According to DFT-r2SCAN, fluorite-type cobalt disilicide has an average volume per atom of 13 Å³/atom. When CoSi2 (Fm-3m) is measured, the volume is 12.87 Å³/atom (diffraction).
At the DFT-r2SCAN level, Ni4La3P4 (#71) shows an average volume per atom of 17 Å³/atom.